{"compound": "Co3Se4", "space_group": "C2/m", "system": "(001) surface, 5.3 Å film", "method": "DFT (PBEsol)", "mean nearest-neighbour distance [Å]": 2.183, "film thickness t from the outermost nuclear positions [Å]": 4.436, "min. internuclear distance [Å]": 2.143}
{"compound": "AlAsInSb(11-20) surface", "space_group": "R3m", "system": "4.3 Å film", "method": "DFT (PBEsol)", "γ_surf [J/m²]": 0.49}
{"compound": "rhombohedral molybdenum disulphide", "system": "nanosheet, 2 layers", "method": "DFT (PBEsol)", "mh* (harmonic average over directions) [m_e]": 1.084}
{"compound": "cesium lead bromide", "space_group": "I4/mcm", "system": "neutral missing Pb atom, 30-atom cell, from the pure elements", "method": "SevenNet-0 (machine-learned potential)", "defect formation energy [eV]": 2.42}
{"compound": "HgMg3S2Se2(11-20) surface", "space_group": "P3m1", "system": "10.4 Å film", "method": "DFT (r2SCAN)", "γ_surf [J/m²]": 0.46}
{"compound": "alpha-GeSe", "space_group": "Pnma", "system": "sheet, 1 layer", "method": "DFT (PBE)", "calculated band gap [eV]": 1.13, "lab value": "GeSe (Pnma): band gap 1.26 eV (nanostructure, 4 layers, diffuse reflectance)"}
{"compound": "IrPt2(001) surface", "space_group": "Immm", "system": "16.7 Å film", "method": "MACE-MPA-0 (machine-learned potential)", "γ_surf [J/m²]": 1.98}
{"compound": "B2CoNi3", "space_group": "Fmm2", "system": "Cu on the Ni site (next to 4 B, 3 Co and 8 Ni), 8.33% Cu", "method": "DFT (PBEsol)", "density of states within about 0.4 eV of the Fermi energy [states/eV per atom]": 0.764, "spin polarisation near the Fermi level [%]": -5.07, "highest spin magnetic moment among all atomic sites [μ_B]": 0.368}
{"compound": "AsBiCaZn2", "space_group": "P3m1", "system": "neutral missing Zn atom (4-fold site), 30-atom cell, from the pure elements", "method": "PET-MAD-S 1.6 (machine-learned potential)", "defect formation energy [eV]": 0.59}
{"compound": "hexagonal diamond tin(10-10) surface", "system": "8.0 Å film, hydrogen-capped", "method": "PBE+D3(BJ)", "remark": "doubtful: it includes the strain energy of another functional's geometry", "γ (relative to bulk and molecular H2) [J/m²]": 0.512}
{"compound": "tolbachite (copper(II) chloride)", "system": "nanosheet, 1 layer", "method": "r2SCAN+D3(BJ)", "cleaving energy [J/m²]": 0.21}
{"compound": "CsAuBr3 perovskite", "space_group": "I4/mmm", "system": "neutral Au vacancy (4-fold site), 30-atom cell", "method": "DFT (PBE)", "calculated max. energy gap near EF [eV]": 1.214, "calculated occupied-unoccupied gap [eV]": 0.000, "lab value": "undoped CsAuBr3 (I4/mmm): band gap 1.6 eV (optical measurement)"}
{"compound": "In2SSe", "space_group": "P-3m1", "system": "nanosheet, 2 layers", "method": "PBEsol+D3", "electron affinity (EA) [eV]": 4.91}
{"compound": "CoMnNiPd(110) surface", "space_group": "Pmm2", "system": "6.3 Å film", "method": "MACE-MPA-0 (machine-learned potential)", "γ_surf [J/m²]": 1.53}
{"compound": "Al3GaMgO12Zn5", "space_group": "Cm", "method": "DFT (PBE)", "average electron effective mass [m_e]": 0.26}
{"compound": "LaRhSi3(100) surface", "space_group": "I4mm", "system": "8.5 Å film", "method": "DFT (PBEsol)", "remark": "doubtful: the k-mesh, or the interpolation on it, may be too coarse", "density of states within about 0.2 eV of the Fermi energy [states/eV per atom]": 0.454}
{"compound": "CoAl", "system": "(110) film, about 8 Å thick, with Ge for the outermost Al", "method": "DFT (PBEsol)", "mean nearest-neighbour distance [Å]": 2.432, "distance between the outermost atomic planes [Å]": 6.222, "shortest interatomic distance between a substituted site and the remainder of the film [Å]": 2.458}
{"compound": "AlAs3GaIn", "space_group": "Imm2", "method": "PET-MAD-S 1.6 (machine-learned potential)", "E_f [eV atom⁻¹]": -0.46}
{"compound": "1T-hafnium diselenide", "space_group": "P-3m1", "system": "nanosheet, 1 layer", "method": "DFT (r2SCAN)", "calculated smallest valence-to-conduction band gap at the same k-point [eV]": 1.792, "lab value": "bulk HfSe2 (1T, P-3m1): smallest direct gap 2.02 eV (reflectivity)"}
{"compound": "MoSe4Ta", "space_group": "P-6m2", "system": "W on the Mo site, 1 in 4", "method": "rev-vdW-DF2", "unit-cell edge length a [Å]": 3.377, "lattice parameter c [Å]": 12.94, "doped-site bond distance d_avg, averaged over the 6 nearest neighbours [Å]": 2.555, "ΔV/V (per-atom volumes) [%]": 0.064}
{"compound": "sylvanite AgAuTe4", "system": "neutral Te interstitial, 24-atom cell, from the pure elements", "method": "DFT (PBE)", "defect formation energy [eV]": 1.39}
{"compound": "SSeTe2Ti2", "system": "nanosheet", "method": "LAK", "remark": "doubtful: it includes the strain energy of another functional's geometry", "mixing enthalpy ΔH_mix with respect to Ti2SSe3 and Ti2STe3 in the same 2D structure [meV/atom]": -6.096}
{"compound": "bcc Fe", "space_group": "Im-3m", "system": "(111) surface, 4.0 Å film", "method": "DFT (PBEsol)", "total magnetic moment per atom [μB/atom]": 2.61}
{"compound": "CdHgZn2S4", "space_group": "P3m1", "method": "DFT (PBE)", "calculated band gap [eV]": 0.62}